Simulation summary

DFT (PBEsol) gives the silver tin antimonide Ag8Sn2Sb (C2/m) a DOS within ~0.4 eV of EF of 0.283 states/eV per atom.

DFT (PBEsol) gives GaZn2PN4 (I-4) a lattice parameter a of 4.461 Å, a c of 8.494 Å, a theoretical density of 5.648 g/cm³ and a mean nearest-neighbour (NN) spacing of 1.787 Å.

DFT (r2SCAN) predicts that RuBi2 (Fm-3m) has a heat of formation of 0.24 eV/atom.

DFT (r2SCAN) gives the strontium ruthenium sulfide Sr2RuS4 (I4/mmm) (4 GPa) a dilatation ΔV/V of -4.808 %.

MACE-MPA-0 (machine-learned potential) gives B19 TiPd (Pmma) an average volume per atom of 15.6 Å³/atom. When TiPd (Pm-3m) is measured, the volume is 16.08 Å³/atom (diffraction).

r²SCAN+D3(BJ) gives InSbS (C2/m) a lattice parameter a of 12.24 Å, a lattice parameter b of 3.988 Å, a c of 7.876 Å, a theoretical density of 5.035 g/cm³, a mean nearest-neighbour (NN) spacing of 2.626 Å and a conventional unit cell angle β of 112.9 °.

DFT (PBEsol) gives CoRhAl (F-43m) (on the lattice of CoCuAl) a DOS within ~0.2 eV of EF of 0.768 states/eV per atom, a Fermi-surface average of vF of 3.391 10⁵ m/s, a spin polarization around the Fermi energy of -57.87 % and a largest local spin magnetic moment μ_spin of 1.559 Bohr magnetons.

DFT (r2SCAN) predicts that intermetallic Sr2Zn3Al5 (P-4m2) (-3% equibiaxial strain in (110)) (remark: doubtful) has a DOS within ~0.2 eV of EF of 0.321 states/eV per atom.

HSE06+D3 gives Hf3S5Se (Cm) an average volume per atom of 23.3 Å³/atom.

DFT-LDA predicts that ordered RuCoCuAl0.5Ga0.5 (P4mm) has a calculated E_gap of 0.00 eV.

PBEsol+D3(BJ) gives ordered K0.5Na0.5SrCl3 (R3) (+2.25% [11-20] uniaxial strain, lateral dimensions fixed) (remark: doubtful) a mh* (harmonic average over directions) of 1.808 m_e.

PET-OMat-S (machine-learned potential) predicts that intermetallic LaPtPd2Ga2 (Cmmm) (-1.2% equibiaxial strain in (010)) has an average volume per atom of 18.5 Å³/atom.

hybrid DFT (HSE06) gives ordered In0.5Ga0.5N (P-3m1) an E_onset (α = 10 μm⁻¹) of 3.797 eV, an optical reflectance for 589 nm light of 23.21 %, a real part of the complex refractive index at 589 nm of 2.859, an Im(ñ) at 589 nm of 0.015, a real part of the complex refractive index at 193 nm of 3.331 and an Im(ñ) at 193 nm of 1.981.

hybrid DFT (HSE06) gives intermetallic Ni2PdSn2 (P3m1) (+0.5% equibiaxial strain in (0001)) a DOS within ~0.2 eV of EF of 0.321 states/eV per atom.

DD-r²SCANH gives chloroform (P6_3) (3 GPa) a calculated lowest direct band-gap energy E_dir of 8.438 eV.

DFT (PBEsol) predicts that PuKCO5 (P6_3/mmc) has a magnetization M of 0.38 μB/atom.